Calculated properties

PBE+D3(BJ) gives BiTaSe₄ in P6̄m2 (+1.5% biaxial strain in the (0001) plane) a strain perpendicular to the (0001) plane of -1.172 %.
DFT (PBE) predicts that MnAs₂FeO₆ in R3 (on the lattice of MnSb2FeO6) has a magnetic moment of 0.10 μ_B/atom.
r2SCAN meta-GGA predicts that CuZr in Pm-3m (+1% uniaxial strain along [110]) has a density of states within about 0.2 eV of the Fermi energy of 1.362 states/eV per atom and a mean carrier speed at the Fermi energy of 2.932 10⁵ m/s.
DFT (PBE) predicts that rock-salt CrN (remark: not the ground state; without LO-TO splitting) has a highest optical phonon frequency at Γ of 220 1/cm. In experiments on CrN (Fm-3m), the highest zone-centre phonon is 403 cm⁻¹ (film, 300 K, far-infrared ellipsometry).
rev-vdW-DF2 predicts that h-BN in P6₃/mmc (-0.8% uniaxial strain along [1-100]) has a minimum optical phonon frequency ω_min at the Γ point (imaginary modes negative) of 36.28 1/cm.
DFT (PBEsol) predicts that Ta₄Ti₂C₃N₃ in P6̄2m has a density of states within about 0.4 eV of the Fermi energy of 0.687 states/eV per atom.
PET-MAD-S 1.6 (machine-learned potential) predicts that ZrSi₃C₂Ge₂ in P3m1 has an E_f of 0.07 eV atom⁻¹.
PET-MAD-S 1.6 (machine-learned potential) gives zinc-blende SnC (-1.6% uniaxial strain along [110]) a strain energy per atom of 2.951 meV per atom and a stress along the uniaxial loading direction (positive for tension) of -3.674 GPa.